Computed values

When Ag₂BeSnTe₄ (silver beryllium tin telluride) (space group I-4, tetragonal) is calculated with r2SCAN+rVV10, the volume is 30 Å³ per atom. We ran the study of doping limits (r2SCAN, against HSE06's band edges) on MgAg₂GeTe₄ (space group I-42m, tetragonal) and found that its n-type pinning energy below the CBM is 0.36 eV and its Fermi-level limit for hole doping, measured upward from the top of the valence band is 0.01 eV. When Pd4Cu3 (space group C2/m) is calculated with r2SCAN meta-GGA, the volume is 14 Å³ per atom. We ran the study of a defect (r2SCAN+rVV10, against HSE06's band edges) on a Niᵢ center in HgCd₃S₄ (mercury cadmium sulfide) (space group P-43m, cubic) and found that its defect formation energy (DFE) with E_F at the center of the band gap, under defect-favoring growth conditions is 1.42 eV and its interstitial E_f at E_F = E_g/2 (elemental chemical potential) is 0.88 eV. We ran r2SCAN+rVV10 on Nb₃Sr₅O₁₂F (space group P6₃/m, hexagonal) and found that its volumetric mass density is 4.48 g/cm^3, its energy relative to competing phases is 70 meV per atom and its cohesive energy per atom is 6.36 eV/atom. When NbPSe (space group Immm) is calculated with r2SCAN meta-GGA, the volumetric mass density is 6.38 g/cm^3, the energy relative to competing phases is 57 meV per atom, the cohesive energy per atom is 4.95 eV/atom and the DOS at the Fermi level is 0.35 per eV per atom. When scandium monotelluride (ScTe) (space group P6₃/mmc, hexagonal) is calculated with DFT (PBEsol), the shear elastic modulus is 34 GPa and the Young's modulus is 87 GPa. When Zn₃BeS₄ (zinc beryllium sulfide) (space group R3m, rhombohedral) is calculated with an optimally tuned hybrid (PBE-based, with a spin-orbit correction), the calculated optimally tuned hybrid-functional separation between the lowest direct gap and the fundamental gap is 0.00 eV. We ran r2SCAN+U+rVV10 on MnSn₂O₆ (manganese tin oxide) (space group P4₂/mnm, tetragonal) and found that its site magnetic moment (max.) is 2.65 μB, its μ_0M_s is 0.35 T and its energy of the lowest non-ferromagnetic order relative to the ferromagnetic state is 2 meV per magnetic atom. We ran QSGW on Y₃InO₆ (yttrium indium oxide) (space group R-3, rhombohedral) and found that its lowest direct quasiparticle bandgap at the QSGW level is 7.19 eV. Experiment gives Y1.5In0.5O3 (alloy, Ia-3) a band gap of 4.7 eV (film, UV-vis transmission). When Ba24Mn7SiO40 (space group I-4m2) is calculated with r2SCAN+U, the volumetric mass density is 5.81 g/cm^3 and the energy relative to competing phases is 45 meV per atom. We ran r2SCAN meta-GGA on Sc₂Hf₂N₃ (scandium hafnium nitride) (space group C2/m, monoclinic) and found that its formation enthalpy is -1.8 eV/atom. When the W-Al compound W₂Al (space group I4/mcm, tetragonal) (no spin) is calculated with r2SCAN meta-GGA, the volumetric mass density is 14.34 g/cm^3, the cohesive energy per atom is 6.34 eV/atom and the DOS at the Fermi level is 0.453 per eV per atom. When Ti2VMo2 (space group R-3m) is calculated with r2SCAN meta-GGA, the Wulff shape elongation is 1, the flatness of the Wulff polyhedron is 1, the average surface energy of the equilibrium crystal shape is 2.437 J m-2, the formation energy of a 5 nm nanoparticle is 0.222 eV/atom and the equilibrium crystal shape (ECS) sphericity Ψ is 0.97. When the (10-14) surface of Sr2CuO2Br (space group R-3m) is calculated with r2SCAN+rVV10, the ionization potential is 3.9 eV. We ran r2SCAN+rVV10 on the Li-Au-Sn compound Li₆AuSn (space group R-3m, rhombohedral) and found that its formation enthalpy is -0.4 eV/atom. When CuTe8S7O32 (space group P1) is calculated with HSE06 hybrid DFT, the calculated direct gap E_g^dir is 3.40 eV. When Ti2SbTe2 (space group R-3m) is calculated with r2SCAN+D4, the B_0 is 38 GPa. We ran r2SCAN meta-GGA on a neutral V_Y center in Y₆BiS₃ (yttrium bismuth sulfide) (space group P2₁/m, monoclinic) and found that its E_f(V_X) for the least electronegative element X is 1.67 eV and its vacancy-induced change in total magnetic moment is -0.76 μB. We ran r2SCAN meta-GGA on PbAg₂GeS₄ (space group Ama2, orthorhombic) and found that its net spin moment is 0.0 Bohr magnetons per atom. We ran r2SCAN+U on Ho₈Cr₇TaO₃₂ (holmium chromium tantalum oxide) (space group I-42m, tetragonal) and found that its formation enthalpy is -2.9 eV/atom. When an Oᵢ center in NiPtSi₂ (nickel platinum silicide) (space group P2₁/m, monoclinic) is calculated with r2SCAN meta-GGA, the binding energy for single-O insertion is 0.94 eV, the lattice volume expansion due to a single oxygen interstitial is 10.8 Å3 and the difference in total cell magnetic moment (with minus without one interstitial O atom) is 0.00 μB. When the Pa-Al compound PaAl₄ (space group Imma, orthorhombic) is calculated with r2SCAN meta-GGA, the formation energy of the most stable exchange antisite pair is 2.60 eV. We ran r2SCAN+rVV10 on ZnInAlS₄ (zinc indium aluminum sulfide) (space group I-4, tetragonal) and found that its volumetric mass density is 3.57 g/cm^3, its energy relative to competing phases is 22 meV per atom and its cohesive energy per atom is 3.92 eV/atom. When the (010) surface of NH4BAsO4F (space group Cc) is calculated with band alignment in G0W0 (on r2SCAN's bands) (remark: a learned potential puts a cut that couldn't be used 0.08 J/m² lower), the G₀W₀ ionisation potential (IP) is 9.95 eV and the depth of the G0W0 conduction band minimum below the vacuum level at the most stable surface is 1.43 eV. When a neutral V_O center in Ruddlesden-Popper Fe₂Sr₃O₇ is calculated with r2SCAN+U, the vacancy-induced change in total magnetic moment is 2 μB. When Cu₂Cr₃TaS₈ (copper chromium tantalum sulfide) (space group R-3m, rhombohedral) is calculated with HSE06 hybrid DFT, the calculated bandgap energy is 0.5 eV. When GaGeTe (space group R-3m) is calculated with HSE06 hybrid DFT, the volume is 29 Å³ per atom. When a (011) slab of Hf₃AlC (hafnium aluminum carbide) (space group Cmcm, orthorhombic) (slab: large) is calculated with r2SCAN meta-GGA, the r²SCAN adsorption energy of H is -1.157 eV. We ran the study of adsorption in HSE06 (starting from r2SCAN's structures) on a (103) slab of LaIr₅Si₂ (lanthanum iridium silicide) (space group Immm, orthorhombic) and found that its H adsorption energy (HSE06) is -0.94 eV, its adsorption energy E_ads of CO calculated with the HSE06 hybrid functional is -2.26 eV and its HSE06 adsorption energy of H relative to that of CO is 1.32 eV. We ran HSE06 hybrid DFT on ZnBe₂Te₃ (zinc beryllium telluride) (space group Cc, monoclinic) and found that its calculated bandgap energy is 2.8 eV. We ran r2SCAN+D4 on the Sb₄Te₃ (10-17) surface (space group R-3m, rhombohedral) and found that its work function φ is 4.2 eV.